As measured, B3Si (Imma) has a band gap of 2.0 eV (diffuse reflectance). Within r2SCAN+D4, B₃Si (C2/m) is found to have a calculated widest gap in the density of states around EF of 1.523 eV and a calculated gap between the highest occupied and lowest unoccupied levels of 1.523 eV.
A N-on-O substitution (NO) in fluorite-type AmO₂ (on 1 of 16 sublattice sites) was studied in vdW-DF-cx+U (remark: doubtful), where its near-Fermi-level density of states (DOS, window half-width ≈ 0.4 eV) equals 0.502 states/eV per atom and its spin polarization P close to the Fermi level equals 99.95 %.
Within GGA-PBEsol, the (100) surface plane of YFeGe (I4/mmm) (8.0 Å slab) is found to have a ⟨dNN⟩ of 2.490 angstrom, a film thickness measured between the outermost atomic centers of 6.282 angstrom and a shortest nearest-neighbor distance of 2.312 angstrom.
Fe₂P₂O₇ (C2/m) was studied in r2SCAN+rVV10 (remark: doubtful: the run may have ended in a false, metastable or unconverged electronic or spin state), where its calculated widest gap in the density of states around EF equals 1.265 eV and its calculated gap between the highest occupied and lowest unoccupied levels equals 0.359 eV.
Neutral interstitial K (Kᵢ) in K₂MgCoH₆ (P3̄) (pure-element reservoirs, 30-atom supercell) was studied in HSE06 hybrid DFT (remark: doubtful: it includes the strain energy of another functional's geometry), where its formation energy E_f equals 0.63 eV.
CsRb3Pd2H4 (Amm2) was studied in HSE06 hybrid DFT, where its mean separation ⟨d⟩ between rubidium and its 5 closest neighbors equals 3.097 angstrom.
A neutral Zn-on-Se antisite (site 1 of 3) in Cd2Zn4S3Se3 (P3m1) (48-atom cell, from the pure elements) was studied in GGA-PBEsol, where its formation energy E_f equals 4.09 eV.
The (111) surface of L12 TaRh3 (Pm-3m) (13.3 Å film) was studied in r2SCAN meta-GGA, where its WF equals 4.95 eV.
Within GGA-PBEsol, the (110) surface plane of FeCo₄ (I4/m) (4.4 Å slab) is found to have a near-Fermi-level density of states (DOS, window half-width ≈ 0.2 eV) of 1.192 states/eV per atom, a spin polarization P close to the Fermi level of -68.92 % and a largest single-site spin moment (m_max) of 2.513 μB.
A neutral Cu-on-Ga antisite (CuGa) in LaCu₃Ga₄ (P4/mmm) (pure-element reservoirs, 32-atom supercell) was studied in r2SCAN meta-GGA, where its formation energy E_f equals 0.76 eV.
Within HISS, the (110) surface of FrK2As (Fm-3m) (11.7 Å film) (remark: doubtful: it includes the strain energy of another functional's geometry) is found to have a surface energy γ of 0.24 J/m².
Within r2SCAN-L, the (100) surface plane of Nb₃MoRu₂ (Cmmm) (8.9 Å slab) is found to have a near-Fermi-level density of states (DOS, window half-width ≈ 0.2 eV) of 0.888 states/eV per atom.